DFT results

Q: What does SOGGA give for Ti₆VMoC₄ (R3m)?
A: The formation energy is -0.6 eV per atom.

Task: estimate the N12 result for Cu₄SnGeS₆ (Cm) (+3% isotropic strain within the (100) plane) (remark: without LO-TO splitting).
Answer: highest zone-center phonon frequency 360 cm⁻¹

Task: estimate the MACE-MPA-0 (machine-learned potential) result for CaPtCN (P4/nmm).
Answer: lowest optical phonon at the zone centre (negative if imaginary) -41.29 cm⁻¹

Q: What does MACE-MPA-0 (machine-learned potential) give for YAg (P6₃/mmc)?
A: The formation energy is -0.1 eV per atom.
As measured, YAg (Pm-3m) has a formation enthalpy of -53.6 kJ/mol.

Q: What does PBEsol give for In₂B₂AsSb₃ (P4̄m2)?
A: The bulk modulus is 68 GPa.

Q: What does PBEsol+DMFT give for PdAuAgSn2 (P3m1)?
A: The largest lasting moment of a d shell in the paramagnet is 0.007 μB, the largest instantaneous moment of a d shell is 0.677 μB and the mass enhancement of the quasiparticles is 1.005.

Q: What does r2SCAN give for rhombohedral LaAlO₃ (-3% isotropic strain within the (0001) plane)?
A: The lowest optical phonon at the zone centre (negative if imaginary) is -92.92 cm⁻¹, the mean electronic relative permittivity is 4.453, the long-wavelength refractive index (mean over directions) is 2.110 and the birefringence (extraordinary less ordinary index) is -0.001.
In the lab, unstrained LaAlO3 (R-3c) shows a refractive index of 2 (single crystal, at 611 nm). In the lab, unstrained LaAlO3 (perovskite, R-3c) shows an electronic permittivity of 4.51 (single crystal, FTIR reflectivity with factorized TO-LO fit).

Q: What does HSE06 give for TaRu₂Co (P4/mmm)?
A: The density of states within about 0.2 eV of the Fermi level is 0.760 states/eV per atom and the mean Fermi velocity is 5.237 10⁵ m/s.

Q: What does PBEsol give for AuAg (R3̄m)?
A: The bulk modulus is 148 GPa.

Task: estimate the PET-OMAD-S (machine-learned potential) result for In₅N₃As₂ (C2).
Answer: shear modulus (Hill average) 37.58 GPa, Young's modulus (Hill average) 99.06 GPa, Poisson's ratio (Hill average) 0.318, Vickers hardness (empirical estimate) 5.674 GPa, longitudinal speed of sound in a polycrystal 4.667 km/s and transverse speed of sound in a polycrystal 2.411 km/s

Q: What does vdW-DF-C09 give for Hf₂V₃Cu (R3̄m)?
A: The computed band gap is 0.0 eV.

Task: estimate the PBEsol result for TaMoCN (Pmn2₁).
Answer: formation energy -0.6 eV per atom

Q: What does PBEsol give for Sr₂Au₄ZnAgAl₄ (C2/m)?
A: The bulk modulus is 75 GPa.

Q: What does PBEsol give for Ti2Pd2GeSi (R3m)?
A: The bulk modulus is 154 GPa.

Q: What does HISS give for BaLaSi₂ (Cmcm)?
A: The volume is 29 Å³ per atom.

Q: What does r2SCAN give for Ca₂Co₄B₄ON (Cmmm)?
A: The longest distance from O to its first shell of neighbours is 1.563 Å.

Task: estimate the PET-OMat-S (machine-learned potential) result for VCrNi₁₀ (C2/m).
Answer: bulk modulus 199 GPa

Task: estimate the PBEsol+D4 result for NaAuAl2Se4 (I-4).
Answer: formation energy -0.7 eV per atom

Task: estimate the PBEsol result for Cu₃Sn (P6₃/mmc).
Answer: resistivity at 300 K 7 μΩ cm
In experiments on Cu3Sn (ε, orthorhombic, Cmcm), the resistivity is 8.8 μΩ cm.

Q: What does PBEsol give for AgYGaSn (Pmmm)?
A: The density of states within about 0.2 eV of the Fermi level is 0.364 states/eV per atom, the mean Fermi velocity is 7.695 10⁵ m/s, the shear modulus (Hill average) is 40.50 GPa, the Young's modulus (Hill average) is 103.9 GPa, the Drude plasma energy (mean over directions) is 5.664 eV and the resistivity times mean free path, ρλ (mean over directions) is 13.50 10⁻¹⁶ Ω m².

Task: estimate the r2SCAN result for LuGaSe₂ (R3̄m).
Answer: computed band gap 0.8 eV

Task: estimate the PBEsol result for Hg8SeTe7 (P-42m) (remark: without LO-TO splitting).
Answer: highest zone-center phonon frequency 154 cm⁻¹

Task: estimate the PET-OMAD-S (machine-learned potential) result for GaB₃N₄ (P4̄3m).
Answer: volume 7 Å³ per atom

Q: What does PET-OMat-S (machine-learned potential) give for Hf₂W₃Pt (R3̄m)?
A: The formation energy is -0.3 eV per atom.

Task: estimate the PBEsol result for Pt₂SSe (P4̄m2) (under uniaxial strain of -2% in the [110] direction).
Answer: volume 20 Å³ per atom

Q: What does vdW-DF3-opt1 give for kesterite Cu2ZnSnSe4 (I-4) (at 4.5 GPa)?
A: The computed band gap is 0.0 eV.
Experiment gives Cu2ZnSnSe4 (kesterite, I-4) at ambient pressure a band gap of 1.0 eV (approximate value).

Q: What does LDA give for CaGeN (P4/nmm) (under uniaxial strain of +1% in the [001] direction)?
A: The density of states within about 0.2 eV of the Fermi level is 0.177 states/eV per atom.

Q: What does r2SCAN give for RaAuSeF (P4/nmm) (remark: without LO-TO splitting)?
A: The highest zone-center phonon frequency is 247 cm⁻¹.

Task: estimate the PET-OMat-S (machine-learned potential) result for SrCo₂In₂ (I4/mmm).
Answer: lowest optical phonon at the zone centre (negative if imaginary) 98.26 cm⁻¹

Task: estimate the r2SCAN result for Y₃Al₂InN₆ (C2/m).
Answer: hole mass (harmonic mean over directions) 0.593 m_e

Q: What does MACE-MPA-0+D3(BJ) (machine-learned potential) give for 1T-HfSe2 (P-3m1) (+1.5% shear strain between [1-100] and [0001])?
A: The energy relative to the unstrained cell is 0.215 meV/atom and the shear stress is 0.188 GPa.

Task: estimate the HISS result for Ti₂Co₃NiAl₆ (I4mm) (at 3 GPa).
Answer: computed band gap 0.0 eV